First-principles data

compound	symmetry	system	method	V/N [Å³ per atom]	expt.
Sc₂O₃	No. 167	spin-restricted	r2SCAN+U	11.7	Sc2O3 (Ia-3): volume 11.89 Å³/atom (296 K, diffraction)
ScHfMn₃Co	No. 8	-	r2SCAN	15.1	-
V₂ZnSi₃	No. 1	-	r2SCAN	12.9	-
SnGe	Pnnm	-	r2SCAN	28.8	-
Nb2VMn3	R-3m	-	r2SCAN	14.2	-
Sn₂NbTe₆	No. 7	-	r2SCAN+rVV10	31.0	-
HfSnMoTe6	Pm	-	r2SCAN+rVV10	29.5	-
LaMoN₃	No. 159	-	r2SCAN	14.0	-
IrZn₂Sb	No. 102	-	r2SCAN+rVV10	19.3	-
InGa₃Se₆	No. 1	-	r2SCAN+rVV10	25.8	-
ScHf3N5	Cm	no spin	r2SCAN	12.9	-
CuMg₁₇(CN₂)₁₈	No. 12	-	r2SCAN	10.8	-